Calculated properties

## Cu₂In₃ (space group P3̄m1), using the Pd₂In₃ cell parameters
r2SCAN results
ρλ along the c-axis: 9.905 10⁻¹⁶ Ω m²

## Ba₂AgCu₂ (space group R3̄m)
PBEsol results
ωp (basal plane): 3.398 eV
ħω_p,c: 2.371 eV
orientation-averaged ρλ product: 22.44 10⁻¹⁶ Ω m²
ρ0λ within the basal plane: 20.53 10⁻¹⁶ Ω m²
ρλ along the c-axis: 27.59 10⁻¹⁶ Ω m²

## MgHgPb₂P₄ (space group I4̄)
PBEsol results
Voigt–Reuss–Hill shear modulus: 23.08 GPa
Young's modulus (Voigt–Reuss–Hill average): 60.81 GPa
elastic modulus C11: 73.72 GPa
elastic modulus C12: 47.04 GPa
elastic modulus C13: 45.48 GPa
elastic modulus C33: 75.58 GPa

## RuLiZn₂ (space group P4/mmm)
vdW-DF3-opt1 results
volume per atom: 13 Å³ per atom

## Sr2Cu3AgTe4 (space group C222)
r2SCAN0 results
remark: doubtful: it includes the strain energy of another functional's geometry
energy of mixing ΔE_mix (reference states: SrAg₂Te₂ and SrCu₂Te₂, both in space group I4/mmm): 16.13 meV atom⁻¹

## Ti₄AsPS₄ (space group P2/m)
LDA results
volume per atom: 17 Å³ per atom

## VPt₃ (space group Pm3̄m), uniaxial strain ∥ [111]: -1%
r2SCAN results
remark: doubtful
Fermi-surface average of vF: 2.944 10⁵ m/s

## In₂GaAlAs₃P (space group Cm)
PBEsol results
remark: without LO-TO splitting
top zone-centre optical mode: 348 1/cm

## Hf₂TaV₃N₆ (space group R32)
r2SCAN results
e-ph resistivity at 300 K (I ∥ ab): 101.5 uOhm cm
c-axis electron-phonon resistivity at 300 K: 59.72 uOhm cm
dimensionless electron–phonon coupling λel-ph: 0.589
mean free path le of conduction electrons at 300 K: 2.411 nm

## In₂Al₅As₆Sb (space group R3m)
TASK results
computed Eg: 0.7 eV

## Hf₂IrCo₃ (space group R3̄m)
r2SCAN+rVV10 results
remark: doubtful: the cells may be in different spin or electronic states, so their differences needn't come from the stated change
E_f: -0.5 eV/atom

## CsRbCaBr₄ (space group I4mm)
rSCAN results
volume per atom: 40 Å³ per atom

## AgCuSb (space group F4̄3m)
PET-OMAD-S (machine-learned potential) results
E_f: 0.2 eV/atom

## Sn₄AsSbBr₂ (space group P2/m)
PET-OMat-S (machine-learned potential) results
Voigt–Reuss–Hill shear modulus: 15.93 GPa
Young's modulus (Voigt–Reuss–Hill average): 41.49 GPa
polycrystalline Poisson's ratio ν (Hill average): 0.302
longitudinal acoustic velocity (polycrystalline average): 3.173 km s⁻¹
polycrystalline transverse sound velocity: 1.689 km s⁻¹
Debye temperature from elastic wave velocities: 179.1 K

## Cs3Li2Br5 (space group Imm2)
PET-OMAD-S (machine-learned potential) results
frequency of the lowest Γ-point optical mode (negative values denote imaginary frequencies): 29.24 1/cm

## alpha-SnO, uniaxial ε_[110] = -3%, ε⊥ = 0
rVV10 results
frequency of the lowest Γ-point optical mode (negative values denote imaginary frequencies): 108.3 1/cm

## In₂Al₂NP₃ (space group Pmm2), uniaxial strain ∥ [010]: +3%
rVV10 results
remark: without LO-TO splitting
top zone-centre optical mode: 599 1/cm

## AuScS₂ (space group R3̄m)
r2SCAN results
remark: doubtful
electron band mass: 0.42 mₑ

## L12 Pt₃Sn (space group Pm3̄m), +1% (001) biaxial strain
rev-vdW-DF2 results
volume per atom: 17 Å³ per atom
experimental value: unstrained Pt3Sn (Pm-3m): volume 16.00 Å³/atom (diffraction)

## Ti₆GaN (space group R3̄)
PBEsol results
volume per atom: 15 Å³ per atom

## HfRh2Zn (space group I4/mmm), on the lattice of TaRh2Zn
r2SCAN+D3(BJ)+SOC results
DOS within ~0.2 eV of EF: 0.377 states/eV per atom
Fermi-surface average of vF: 6.436 10⁵ m/s

## SbSeCl (space group C2/m), +1% (100) biaxial strain
r2SCAN+D3(BJ) results
E_strained − E_unstrained: 0.769 meV atom⁻¹
mean in-plane normal stress in the tension-positive convention: 0.453 GPa

## SiGe4C (space group P3m1), at 6 GPa
HSE06 results
frequency of the lowest Γ-point optical mode (negative values denote imaginary frequencies): 62.73 1/cm

## B₅N₂P₂As (space group Imm2)
HSE06 results
computed smallest valence-to-conduction band gap at the same k-point: 1.668 eV

## MnGa₄ (space group Im3̄m)
PBEsol+DMFT results
maximum PM-phase persistent d-shell moment: 0.696 μ_B
maximum instantaneous local moment of a d shell: 2.014 μ_B
quasiparticle mass enhancement: 1.742

## Sr₇MgSi₄ (space group P4̄3m)
PBEsol+D3(BJ) results
remark: doubtful: it includes the strain energy of another functional's geometry
energy of mixing ΔE_mix (reference states: Mg₂Si and Sr₂Si, both in space group Fm3̄m): 33.73 meV atom⁻¹

## SrPt₂Zn₃ (space group P6/mmm)
HSE06 results
volume per atom: 19 Å³ per atom

## NiRu (space group P4/mmm)
PBEsol results
volume per atom: 12 Å³ per atom

## TiMo₃S₂Se₆ (space group P3m1)
HSE06+D3(BJ) results
DOS within ~0.4 eV of EF: 0.072 states/eV per atom

## W₄S₃Se₅ (space group P3m1), -2.4% (0001) biaxial strain
GFN1-xTB (tight binding) results
remark: doubtful: it relaxed to a cell whose proportions differ from the given one's by over 8%
computed Eg: 0.4 eV

## CaSiTeO6 (space group P-6c2), +4.5% uniaxial strain along [0001], other dimensions held
PBEsol results
E_strained − E_unstrained: 11.05 meV atom⁻¹
uniaxial normal stress (compression negative): 6.319 GPa

## HfTaIr4Zn2 (space group P4/mmm)
PBEsol results
electrical resistivity at 300 K: 8 uOhm cm